DFT results

1. BaZn<sub>3</sub>O<sub>4</sub> (I-42m, tetragonal): r2SCAN calculated band gap 1.58 eV
2. GaAl<sub>2</sub>BN<sub>4</sub> (P2<sub>1</sub>, monoclinic): r2SCAN calculated band gap 2.86 eV
3. Ca<sub>4</sub>ZrSi<sub>4</sub>O<sub>14</sub>·5H<sub>2</sub>O (P1, triclinic): HSE06 calculated band gap 5.91 eV
4. aluminum phosphate (Pm, monoclinic): DD-RSH-CAM calculated band gap 10.43 eV [measured: AlPO4 (phase not stated): optical gap 8.1 eV]
5. Ag<sub>2</sub>PtMoTe<sub>6</sub> (P2<sub>1</sub>/m, monoclinic): r²SCAN+rVV10 calculated band gap 0.00 eV
6. niobium dioxide (I4<sub>1</sub>/a, tetragonal): r2SCAN calculated band gap 0.50 eV [measured: NbO2 (distorted rutile, body-centred tetragonal, I41/a): band gap 0.88 eV (film, resistance versus temperature)]
7. InGaS3 (Pnnm): HSE06 calculated band gap 2.73 eV [measured: InGaS3 (P61): band gap 2.73 eV (imaging spectroscopic ellipsometry)]
8. nitrogen dioxide (P-1, triclinic): HSE06 calculated band gap 2.77 eV
9. CaOs<sub>2</sub>O<sub>6</sub> (Pnma, orthorhombic): r2SCAN calculated band gap 0.54 eV
10. In4Si (P-3): r2SCAN calculated band gap 0.00 eV
11. Na<sub>8</sub>ZnMn<sub>2</sub>O<sub>3</sub>F<sub>8</sub> (P3m1, trigonal): HSE06 calculated band gap 1.97 eV
12. BaAgCuSiSe<sub>4</sub> (I-4, tetragonal): r²SCAN+rVV10 calculated band gap 0.85 eV